DFT results

According to GGA-PBE, B2 CoFe (P = 15 GPa) has a volume of 10.7 Å³ per atom. In experiments on CoFe (Pm-3m) at ambient pressure, the volume is 11.66 Å³/atom (diffraction).

According to r²SCAN, TiTaNbC3 (space group I4mm) (-1% uniaxial strain along [110]) has a density of states within about 0.2 eV of the Fermi level of 0.316 states/eV per atom, an energy relative to the unstrained cell of 2.268 meV/atom and a uniaxial stress, positive in tension of -6.515 GPa.

According to GGA-PBE, Li3In (space group Fm-3m) has a density of states within about 0.2 eV of the Fermi level of 0.395 states/eV per atom and a mean Fermi velocity of 8.514 10⁵ m/s.

At the SevenNet-l3i5 (machine-learned potential) level, CsScF4 (space group I-4m2) shows a volume of 22.4 Å³ per atom.

According to HSE06@PBE, ilmenite-type LiNbO3 (space group R-3) has a calculated smallest direct gap of 5.906 eV. When LiNbO3 (R3c) is measured, the smallest direct gap is 3.8 eV (single crystal, optical absorption).

According to GGA-PBEsol, a sheet of CoC2N2S2 has a largest spin moment on one atom of 0.790 μB.

According to GGA-PBE, VRuSi (space group F$\bar{4}$3m) has an elastic constant C44 of 43.24 GPa, a Poisson's ratio (Hill average) of 0.409, a longitudinal speed of sound in a polycrystal of 5.989 km/s, a transverse speed of sound in a polycrystal of 2.346 km/s and an elastic Debye temperature of 316.9 K.

At the PBE+U level, Mg$_{17}$Eu$_{2}$Ru$_{4}$ (space group I$\bar{4}$2m) shows a volume of 22.1 Å³ per atom.